formula & symmetry & system & measured & functional & remark & result \\
\hline
TaMo3Se8 & - & neutral Se vacancy (site 2 of 4) in a sheet, 36-atom cell & - & PBEsol & - & N(E) within ~0.4 eV of EF 0.462 states/eV per atom \\
ordered Ge₀.₅Si₀.₅O₂ & P4̄2₁m, No. 113 & Al dopant on a Si site, 1 out of 4 & - & PBE & - & computed largest gap near EF 2.607 eV; computed occupied-unoccupied gap 0.000 eV \\
α-titanium trichloride & R3̄, No. 148 & freestanding sheet, N = 2 layers & - & r2SCAN+rVV10 & - & maximum local spin moment 0.879 μ_B \\
hexagonal lutetium oxide & - & (0001) surface, film thickness 17.2 Å & Lu2O3 (Ia-3): electron affinity = 2 eV & PBE & - & E_vac − E_CBM 2.69 eV \\
α-lead(II) oxide & P4/nmm, No. 129 & freestanding sheet, N = 3 layers & - & rev-vdW-DF2 & - & E_vac − E_CBM 2.71 eV \\
FeS & P4/nmm & sheet, 3 layers & - & r2SCAN+rVV10 & doubtful & cleavage energy 0.44 J m⁻² \\
Sn₂GeSeTe₂ & P2₁/m, No. 11 & (010) surface, film thickness 4.3 Å & - & SevenNet-0 (machine-learned potential) & - & E_surf 0.11 J m⁻² \\
ordered Sn₀.₂₅Ge₀.₆₂₅Si₀.₁₂₅ & R3m, No. 160 & Bi dopant on a Sn site (next to 4 Ge), 25% Bi-doped & - & r2SCAN+SOC & - & N(E) within ~0.4 eV of EF 0.206 states/eV per atom \\
In2Ga3PAs4 & Cm & neutral As-on-In antisite (next to 1 As and 3 P), 30-atom cell, from the pure elements & - & rSCAN & doubtful: it includes the strain energy of another functional's geometry & formation enthalpy 2.24 eV \\
ordered Zr₀.₅Ti₀.₅O₂ & Pmc2₁, No. 26 & neutral interstitial Ti, 24 atoms per supercell & undoped Zr0.5Ti0.5O2 (alloy, Pbcn): band gap = 3.65 eV (diffuse reflectance at room temperature) & PBE+U & - & computed largest gap near EF 1.553 eV; computed occupied-unoccupied gap 0.463 eV \\
Ga4AlPAs4 & Imm2 & (100) surface, 6.0 Å film & - & MACE-MPA-0 (machine-learned potential) & - & E_surf 0.63 J m⁻² \\
α-copper indium diselenide & - & Pb dopant on a Cu site, 12.5% Pb-doped & - & PBE & - & lattice parameter a 5.967 angstrom; lattice parameter c 12.02 angstrom; mean dopant–neighbour distance over the 4 closest atoms 2.929 angstrom; per-atom volume change ΔV/V0 5.034 % \\
ordered InP₀.₆As₀.₄ & R3m, No. 160 & (112̄0) surface, film thickness 6.3 Å & - & PBEsol & - & E_vac − E_CBM 4.62 eV \\
orthorhombic Bi2Se3 & Pnma & (001) surface, 11.4 Å film & - & HSE06@PBE & - & E_vac − E_CBM 4.08 eV \\
L12 Pt3Fe & Pm-3m & - & formation enthalpy = -82.78 kJ/mol (high-temperature direct synthesis calorimetry) & PBEsol & not the ground state & heat of formation -0.18 eV per atom \\
ZrMoSe₄ & P6̄m2, No. 187 & neutral O in an interstitial position, 24-atom supercell, elemental reference states & - & LDA & doubtful: it includes the strain energy of another functional's geometry & formation enthalpy -2.96 eV \\
Cu3Zn3P4 & P-43m & S substituting for P, 25% S & - & LDA & - & N(E) within ~0.4 eV of EF 0.328 states/eV per atom \\
Cs2Au2I5Cl & I4mm & - & - & PBE & - & CBM effective mass 0.25 m_0 \\
alpha-NaS & P-62m & (10-10) surface, 17.5 Å film & - & PBE+D3(BJ) & - & E_vac − E_CBM 3.60 eV \\
LiScS2 & P3m1 & neutral Li vacancy (3-fold site), 36-atom cell & - & PBE+D3(BJ) & - & mean radial displacement of the defect's first coordination shell (positive outward) -0.121 angstrom; maximum atomic displacement in the host lattice 0.133 angstrom \\
NbWS2Te2 & Cm & sheet, 2 layers & - & r2SCAN+D3(BJ) & - & N(E) within ~0.2 eV of EF 0.580 states/eV per atom \\
MgCdZnS₃ & P3m1, No. 156 & - & - & optB88-vdW & - & computed largest gap near EF 1.676 eV; computed occupied-unoccupied gap 1.676 eV \\
Ti₂HgSn & Pmmm, No. 47 & - & - & LDA & - & N(E) within ~0.4 eV of EF 0.802 states/eV per atom \\
Mg₂SnSiO₆ & R3, No. 146 & Ga dopant on a Si site, 1 out of 4 & - & PBEsol & - & computed largest gap near EF 3.393 eV; computed occupied-unoccupied gap 0.000 eV \\
zinc-blende indium arsenide & F4̄3m, No. 216 & neutral interstitial As, 32 atoms per supercell & - & HSE03 & doubtful: the moment doesn't fit the electron count, so bands are partly filled on this k-mesh & computed occupied-unoccupied gap 0.000 eV; total magnetization of the cell 0.789 μ_B; maximum local spin moment 0.128 μ_B \\
Nb₃Cd & Pm3̄n, No. 223 & - & - & LDA & - & N(E) within ~0.4 eV of EF 1.282 states/eV per atom \\
CsRbSb2O6 & Fm-3m & Ba substituting for Rb, 1 in 4 & - & PET-OMat-S (machine-learned potential) & - & ΔE_sub -4.53 eV \\
HfTiO4 & P21212 & (010) surface, 7.6 Å film & - & PBE & - & ionization potential (IP) 6.47 eV \\
Ge7Sn & P3m1 & P substituting for Sn, 1 in 4 & - & PBEsol & - & ΔE_sub 0.14 eV \\
Mg3Cd & - & (111) film, about 8 Å thick & - & revPBE & - & work function Φ 3.34 eV \\
zirconium monochloride & R3̄m, No. 166 & freestanding sheet, layer count 1 & - & PBE+D3(BJ) & - & average nearest-neighbor distance 2.631 angstrom; height difference Δz between the highest and lowest atoms 5.873 angstrom; lattice parameter a 3.404 angstrom \\
SnSi₂Ge₃ & Pmn2₁, No. 31 & - & - & r2SCAN & doubtful: the gap is so narrow that the bands may be inverted & hole effective mass (harmonic mean over directions) 0.205 m_0 \\